r2SCAN meta-GGA gives Ba2SnTiO6 (space group #123) (remark: doubtful) an electron effective mass of 0.73 m0.
PET-OMat-S (machine-learned potential) gives B2 AlRh (space group Pm-3m) a Voigt–Reuss–Hill shear modulus of 92.50 GPa, an E_Hill of 238.7 GPa, an elastic modulus C11 of 288.4 GPa, an elastic modulus C12 of 140.1 GPa, an elastic modulus C44 of 107.3 GPa and a Poisson's ratio (Voigt–Reuss–Hill average) of 0.290.
DFT (PBEsol) predicts that YGaAl2N4 (space group #111) has a unit-cell edge length a of 4.601 Å, a unit cell dimension c of 4.679 Å, a mass density of 4.505 g cm⁻³, an average distance from each atom to its closest neighbor of 1.970 Å, a minimum first-shell distance around Al of 1.932 Å and a maximum distance from Al to its first-shell neighbors of 1.932 Å.
r2SCAN meta-GGA gives C15 Laves phase BaPd2 (space group #227) an atomic volume of 21 Å3/atom.
PET-OMat-S (machine-learned potential) predicts that hcp Al (space group P63/mmc) (-1% biaxial strain in the (0001) plane) has an E(ε) − E(0) of 1.476 meV atom⁻¹ and an average in-plane stress (σxx + σyy)/2 (tensile > 0) of -1.421 GPa.
PET-OMAD-S (machine-learned potential) gives rhombohedral Sb (space group R-3m) (+2% uniaxial strain along [11-20]) (remark: without LO-TO splitting) a maximum zone-center phonon frequency (no LO-TO splitting) of 133 1/cm. Measurements on unstrained Sb (rhombohedral beta-phase (grey arsenic type), R-3m) find a highest zone-centre phonon of 149.2 cm⁻¹ (Raman spectroscopy).
GFN1-xTB (tight binding) gives TiGa3N4 (space group Pm-3m) an atomic volume of 10 Å3/atom.
GFN1-xTB (tight binding) predicts that SnGeSi4N8 (space group #160) (remark: without LO-TO splitting) has a maximum zone-center phonon frequency (no LO-TO splitting) of 747 1/cm.
revTPSS predicts that ThGe2 (thorium digermanide) (space group #141) ((001) plane strained biaxially by -2.25%, remaining dimensions unchanged) has a DOS within ~0.2 eV of EF of 0.471 states/eV per atom.
DFT (PBEsol) gives ScBN2 (space group #156) (remark: doubtful) an electron effective mass of 0.91 m0.
rev-vdW-DF2 predicts that TaCdSe2 (space group #187) has a softest optical mode frequency at q = 0 (negative if unstable) of 26.53 1/cm.
DFT (PBEsol) gives Zr2VW3 (space group #65) a mass density of 13.00 g cm⁻³, an average distance from each atom to its closest neighbor of 2.683 Å, a unit-cell edge length a of 3.166 Å, a b-axis length of 4.629 Å, a unit cell dimension c of 13.68 Å and an average Zr-site bond length (8 nearest neighbors) of 2.845 Å.